DFT results

[DFT-r2SCAN] tetragonal TlAlF₄ (P4/mmm): cell volume per atom = 13.9 Å³ per atom; vs expt.: volume = 13.87 Å³/atom (diffraction)
[SCAN] tetragonal WGeSi (I4mm) (remark: doubtful: it includes the strain energy of another functional's geometry): formation enthalpy = -0.08 eV/atom
[DFT-r2SCAN] triclinic Hf₇ZrCN₇ (P1), Cl substitutional on N (site 4 of 7), 1 in 14: lattice parameter a = 3.185 Å, b = 5.516 Å, cell parameter along the c axis = 11.50 Å, mean dopant–neighbour distance over the 6 closest atoms = 2.481 Å, volume change per atom = 2.982 %
[DFT-PBEsol] matlockite PbFCl (P4/nmm), (100) surface plane, 10.0 Å film: E_vac − E_CBM = 2.86 eV
[HSE06@PBE] zinc-blende SiGe, (110) surface plane, 7.9 Å film, hydrogen-capped: theoretical energy band gap = 1.84 eV; vs expt.: Si0.5Ge0.5 (alloy, amorphous): optical gap = 1.45 eV (film, hydrogenated a-Si,Ge:H, about 50 at.% Ge, glow discharge, Tauc plot)
[DFT-r2SCAN] hexagonal close-packed Y, (112̄0) surface plane, 9.0 Å film (remark: doubtful: it includes the strain energy of another functional's geometry): surface formation energy = 1.08 J/m²
[DFT-PBE] tetragonal HfZrTi₂O₈ (I4̄m2), (100) surface plane, 10.2 Å film: E_vac − E_CBM = 4.06 eV
[RPBE] cubic Nb₄AlTe₈ (F4̄3m), (001) surface plane, 16.9 Å film: average DOS within approximately ±0.2 eV of the Fermi level = 0.529 states/eV per atom
[PBE+D4] monoclinic Na₆Cl₅Br (C2/m), neutral vacancy on the Cl sublattice (site 1 of 3), 36-atom cell: net spin magnetisation per cell = 1 Bohr magnetons, maximum local spin moment = 0.210 Bohr magnetons
[DFT-PBE] CoFe, (110) film, about 10 Å thick, with Ti for the outermost Fe: average nearest-neighbor distance = 2.428 Å, distance between the outermost atomic planes = 8.501 Å, distance from a substituent to the closest unsubstituted atom of the slab = 2.490 Å
[DFT (LDA)] theta-Al₂O₃, (100) surface plane, 5.8 Å film: E_vac − E_VBM = 7.41 eV
[DFT-PBEsol] InScO3 (R3c), (11-20) surface, 10.8 Å film: E_vac − E_CBM = 4.53 eV